| compound | symmetry | functional | volume per atom [Å3/atom] | lab value |
|---|---|---|---|---|
| tetragonal RuIr3 | I4/mmm | r2SCAN | 14.0 | - |
| orthorhombic YNi5B2 | Immm | r2SCAN | 11.0 | - |
| orthorhombic BaPtO2 | Cmcm | r2SCAN | 18.3 | - |
| orthorhombic Cu5Ga6 | Immm | r2SCAN | 14.1 | - |
| trigonal Sc2Pd3In | P-3m1 | r2SCAN | 17.6 | - |
| tetragonal Rb5LiO2Se | P4/mmm | r²SCAN+rVV10 | 30.5 | - |
| trigonal TbTmCF2 | P3m1 | r2SCAN | 14.3 | - |
| AgGaPoSe | I212121 | r²SCAN+rVV10 | 28.3 | - |
| tetragonal Ta5GaSn2 | I4/mcm | r2SCAN | 18.1 | - |
| monoclinic C6H8N4S | C2/c | r²SCAN+rVV10 | 9.3 | volume 9.95 Å³/atom (293 K, diffraction) |
| rhombohedral La4N2Br | R-3m | r²SCAN+rVV10 | 24.4 | - |
| tetragonal Ca5Si3F | I4/mcm | r2SCAN | 23.7 | - |
| orthorhombic Mg6Ir5In | Cmmm | r2SCAN | 15.5 | - |
| monoclinic Y8Ni2Ru | C2/m | r2SCAN | 25.0 | - |
| La2Pd2SbAs | P-6m2 | r2SCAN | 24.1 | - |
| La2Cu3Sn | Fmmm | r2SCAN | 23.3 | - |
| orthorhombic Hf2ZrIrCu2Al3 | Amm2 | r2SCAN | 16.6 | - |
| rhombohedral Th3Pt4 | R-3 | r2SCAN | 22.7 | - |
| rhombohedral SrY3Ir8 | R3m | r2SCAN | 18.1 | - |
| monoclinic Na2Sr2NpO6 | C2/m | r²SCAN+U | 17.0 | - |
| hexagonal LaPtGa | P63/mmc | r2SCAN | 22.8 | - |
| Co2Sn5 | C2/c | r2SCAN | 19.9 | - |
| monoclinic TlSc2I6 | C2/m | r²SCAN+rVV10 | 40.1 | - |
| Ni4GaAl | C2/m | r2SCAN | 11.3 | - |